Simulation summary

[PBEsol on HSE06 bands+SOC] Si2GeSn [Fmm2], at 2 GPa (remark: doubtful): electron mobility at 300 K (mean over directions) = 3454 cm²/(V s)
[TASK] rock-salt MgSe, +3.6% uniaxial strain along [001]: computed smallest direct gap = 4.853 eV; vs measured: unstrained MgSe (zincblende, F-43m): band gap 4.0 eV
[r²SCANh] NaRuF6 [R-3], +1% biaxial strain in the (0001) plane: largest spin moment on one atom = 2.250 μB
[MS-PBEl] ZrTiPd2Cu2Al2 [P-4m2]: computed band gap = 0.00 eV
[PBEsol] RbGeH3 [R3m]: density = 3.161 g/cm³, mean distance to the nearest neighbour = 1.915 Å, lattice constant a = 6.315 Å, lattice constant c = 7.353 Å, mean distance from the Rb site to its 12 nearest neighbours = 3.171 Å
[PET-OMat-S (machine-learned potential)] LiCuGa2Se3S [Cm]: energy of formation = -0.70 eV/atom
[MACE-MPA-0 (machine-learned potential)] LiCa2BiO [P4/mmm]: shear modulus (Hill average) = 39.82 GPa, Young's modulus (Hill average) = 94.57 GPa, elastic constant C11 = 95.84 GPa, elastic constant C12 = 30.31 GPa, elastic constant C13 = 31.40 GPa, elastic constant C33 = 77.80 GPa
[mBEEF] CaBe2N2 [I4/mcm]: volume = 10.7 Å³/atom; vs measured: volume 10.64 Å³/atom (diffraction)
[HSE12] MgSc3O [Pm-3m], +1.5% shear strain between [110] and [001]: density of states within about 0.2 eV of the Fermi level = 0.396 states/eV per atom, energy relative to the unstrained cell = 1.107 meV/atom, shear stress = 1.315 GPa
[LDA] Pb2CdSe3 [P-3m1]: lowest optical phonon at the zone centre (negative if imaginary) = 52.48 cm⁻¹
[PET-OMAD-S (machine-learned potential)] V4As2CN [P-3m1]: volume = 11.5 Å³/atom
[r²SCAN] MgS [P4_2/mnm]: energy of formation = -1.64 eV/atom; vs measured: MgS (Fm-3m): formation enthalpy -1.793 eV/atom (298.15 K)
[PET-OMAD-S (machine-learned potential)] L12 TiAl3 [Pm-3m], +0.5% uniaxial strain along [110]: energy relative to the unstrained cell = 0.211 meV/atom, uniaxial stress, positive in tension = 0.811 GPa
[MACE-MPA-0 (machine-learned potential)] ZrVRu2 [Fm-3m]: volume = 15.7 Å³/atom
[PBEsol] Li2CuRh3S6 [R-3]: energy of formation = -0.70 eV/atom
[HSEsol] SbSCl [P3m1]: computed band gap = 1.69 eV
[OFR2] TiNb2CN2 [P-3m1]: energy of formation = -1.30 eV/atom
[PBEsol] HfSi2 [P6222], on the lattice of VSi2: lowest optical phonon at the zone centre (negative if imaginary) = 103.2 cm⁻¹
[PBE0+SOC] Cd4HgSe2Te3 [R3m]: computed smallest direct gap = 1.004 eV
[LDA] CdHg2ZnTe2S2 [Amm2]: highest zone-centre vibration of the computed cell = 267.8 cm⁻¹
[HSE06] Cs3RbAg2P2 [Pm]: lowest optical phonon at the zone centre (negative if imaginary) = 37.99 cm⁻¹
[PBEsol] Mo2Nb2CN3 [Pmm2]: phonon-limited resistivity at 300 K = 15.4 μΩ cm
[r²SCAN] NbAs2 [C2/m], +1.5% biaxial strain in the (001) plane: longest distance from As to its first shell of neighbours = 3.112 Å, strain normal to the (001) plane = -0.828 %
[OFR2] V4FeW3 [Im-3m]: density of states within about 0.4 eV of the Fermi level = 0.627 states/eV per atom